First-principles data

| formula | symmetry | case | measured | theory | remark | result |
|---|---|---|---|---|---|---|
| Ta3WMo3 | R3m, No. 160 | neutral point defect v_Ta (site 3 of 3), 28-atom cell | - | GGA-PBEsol | - | density of states within about 0.4 eV of the Fermi energy 0.701 states/eV per atom |
| WV3O8 | Pmm2, No. 25 | point defect N_O (site 5 of 6), 6.25% N | - | r2SCAN meta-GGA | - | density of states within about 0.4 eV of the Fermi energy 0.265 states/eV per atom; spin polarisation near the Fermi level 76.40 %; total magnetic moment per cell 8.912 μ_B; maximum local spin moment 1.423 μ_B |
| monoclinic gallium sesquioxide | - | (100) face, 17.9 Å film | bulk Ga2O3 (β, C2/m): smallest direct gap = 4.9 eV (ARPES) | HSE06@PBE | - | calculated minimum direct energy gap 3.959 eV |
| Zr (zirconium) | - | (0001) thin film, about 8 Å thick, with Fe for the outermost Zr | - | revPBE | - | density of states within about 0.2 eV of the Fermi energy 1.453 states/eV per atom; spin polarisation near the Fermi level -75.99 %; maximum local spin moment 2.552 μ_B |
| InAlS3 | R32, No. 155 | point defect Zn_In, 1 in 6 | - | PBE+D3(BJ) | doubtful | total magnetic moment per cell 1 μ_B |
| CuPt-ordered InP0.5As0.5 | R3m, No. 160 | - | - | GGA-PBEsol | doubtful: the gap is so narrow that the bands may be crossed or inverted | calculated band gap 0.04 eV |
| α-elemental gallium | - | neutral point defect v_Ga, 32-atom cell | - | GGA-PBE | - | density of states within about 0.4 eV of the Fermi energy 0.316 states/eV per atom |
| InAlO3 | R32, No. 155 | - | - | GGA-PBEsol | - | electron effective mass 0.26 m_e |
| NbAlN2 | P-3m1 | neutral Nb vacancy, under +2.4% of biaxial strain in the (0001) plane (on the ordered crystal's own axes), 36-atom cell | - | GGA-PBE | - | mean outward relaxation of the nearest neighbours around the defect 0.030 Å; largest displacement magnitude among host-lattice atoms 0.616 Å |
| α-PbO2-type SnO2 | Pbcn | (001) surface, 10.6 Å film | SnO2 (P42/mnm): electron affinity = 4.8 eV | HSE06@PBE | - | electron affinity χ 6.80 eV |
| ordered PtGe0.5Si0.5 | Pmc2_1, No. 26 | (010) face, 6.1 Å film | - | r2SCAN meta-GGA | doubtful: it includes the strain energy of another functional's geometry | surface formation energy 1.77 J/m^2 |
| Pt (platinum) | - | - | volume = 15.09 Å³/atom (diffraction) | DFT-LDA | - | volume per atom 14.8 Å³/atom |